Simulation summary

With RPBE, we obtain for the (211) surface of NbW2MoB4 in Amm2 (slab: large) an OH adsorption energy (RPBE) of -0.80 eV, a N2 adsorption energy (RPBE) of -0.51 eV and a RPBE adsorption energy difference (OH minus N2) of -0.29 eV. With r2SCAN+U, scaled to measurement, we obtain for MgSnF6 in R-3 a Mn²⁺ luminescence energy from r2SCAN+U of 2.19 eV. Calculations on BaSiN2 in Cmce, orthorhombic with a search for surface states (r2SCAN) yield a calculated extent of occupied surface states into the band gap of 0.00 eV. With r²SCAN, we obtain for CaNi3Ga2 in P6/mmm, hexagonal a mean formation energy of a set of vacancies of 1.26 eV. Calculations on a (100) slab of Ca12Ag5In in Immm, orthorhombic with r²SCAN yield a work function Φ of 2.72 eV. Calculations on chalcopyrite copper indium ditelluride with an optimally tuned hybrid (PBE-based) yield a tuned short-range exact-exchange admixture of 28.9 % and a spread of the WF selected for tuning of 7.54 Å². With r²SCAN, we obtain for TaGa3 in I4/mmm an average volume per atom of 15.6 Å³ per atom. When TaGa3 (I4/mmm) is measured, the volume is 16.05 Å³/atom (diffraction). With RPA on RPBE's orbitals, for r2SCAN's lowest face, we obtain for gallium antimonate in Cmmm, orthorhombic a surface energy in the random phase approximation of 0.67 J m⁻². Calculations on a (100) slab of rock salt cadmium monosulfide with r²SCAN yield a surface energy per unit area of 0.37 J m⁻². With r²SCAN, we obtain for Sr2Au3Si in Cm an average volume per atom of 23.6 Å³ per atom. Calculations on the (100) surface of LaIrSi in P213 with RPA, on RPBE's structures yield a CO adsorption energy (RPA) of -2.01 eV. With r²SCAN, we obtain for SrNi3Sb2 in C2/m a density of 7.55 g/cc, an energy above the convex hull of competing phases of 57 meV atom⁻¹, a cohesive energy of 3.89 eV atom⁻¹ and an electronic DOS g(EF) of 0.59 per eV per atom.